DFT-r2SCAN run on ordered Sc0.5In0.5N (space group P3m1, No. 156) finished: formation enthalpy = -1.02 eV atom⁻¹
PET-OMAD-S (machine-learned potential) run on As2InP2Tl3 (space group C2, No. 5) finished: atomic volume = 28.2 Å³/atom
PET-MAD-S 1.6 (machine-learned potential) run on NaCdAs (space group P-6m2) finished: compression modulus = 35 GPa
DFT-r2SCAN run on Fr2Rb2Ag4Te3Se (space group Cm) finished: calculated band-gap energy = 0.56 eV
PET-OMAD-S (machine-learned potential) run on B-tantala (space group C2/c, No. 15), (001) plane strained biaxially by -1.5% finished: atomic volume = 11.7 Å³/atom; vs experimental value: unstrained Ta2O5 (Pmmm): volume = 12.73 Å³/atom (diffraction)
DFT-HSE06 run on Co4Mn3Fe intermetallic (space group Im-3m, No. 229) finished: atomic volume = 13.1 Å³/atom
DFT-PBEsol run on Ag2Br6GeSn (space group R3, No. 146), uniaxial [0001] strain of -4.5% finished: atomic volume = 28.7 Å³/atom
DFT-PBEsol run on potassium rubidium palladium hydride KRb3Pd2H4 (space group Amm2, No. 38) (remark: doubtful) finished: orientationally averaged electronic relative permittivity εr,∞ = 5.478, zero-frequency electronic refractive index (directional average) = 2.341